Calculations on Y4PtGa3 (Imm2) with HSE06 yield an atomic volume of 23.6 Å³/atom.

With GGA-PBEsol, we obtain for MgHg2ZnTe4 (Pmm2) (remark: doubtful: two programs disagree under PBEsol) an atomic volume of 32.5 Å³/atom.

With GGA-PBEsol, we obtain for MgCu2SiS4 (Pmn21) (+0.75% biaxial strain in the (100) plane) an atomic volume of 18.4 Å³/atom. When unstrained MgCu2SiS4 (Pmn21) is measured, the volume is 18.83 Å³/atom (293 K, diffraction).

With r²SCAN, we obtain for CuAg3Cd2Ge2S2Te6 (P1) (at 4 gigapascals) an atomic volume of 26.5 Å³/atom.

Calculations on TaNbW2Co8 (P3m1) (-1.5% [1-100] uniaxial strain) with GGA-PBEsol yield an atomic volume of 11.8 Å³/atom.

Calculations on MgSO (Imm2) with r2SCAN+D3(BJ)-ATM yield an atomic volume of 14.4 Å³/atom.

Calculations on HgZn3Se3Te (Imm2) with PET-OMAD-S (machine-learned potential) yield an atomic volume of 25.2 Å³/atom.

Calculations on Be2CuAlTe4 (I-42m) with HSE06 yield an atomic volume of 24.9 Å³/atom.

Calculations on CSe2 (P42/mnm) (at 1 GPa) with r2SCAN+D4 yield an atomic volume of 27.3 Å³/atom.

With GGA-PBEsol, we obtain for In2GeS4 (I-4m2) (at 4 gigapascals) an atomic volume of 19.8 Å³/atom.

With r²SCAN, we obtain for LaCoGe3 (I4mm) an atomic volume of 18.5 Å³/atom. Measurements on it find a volume of 18.67 Å³/atom (diffraction).

With rVV10, we obtain for ZrCu4Al8 (I4/mmm) an atomic volume of 14.9 Å³/atom.

With GGA-PBEsol, we obtain for RuNi6Ag3 (P3m1) an atomic volume of 12.7 Å³/atom.

Calculations on TeF6 (Im-3m) (at 6 gigapascals) with MACE-MPA-0+D3(BJ) (machine-learned potential) yield an atomic volume of 15.3 Å³/atom.

With r2SCAN+rVV10, we obtain for W4S2Se5Te (P3m1) an atomic volume of 20.5 Å³/atom.

With PET-OMat-S (machine-learned potential), we obtain for δ′-NbN (P63/mmc) an atomic volume of 10.9 Å³/atom. Experimentally, it has a volume of 10.55 Å³/atom (diffraction).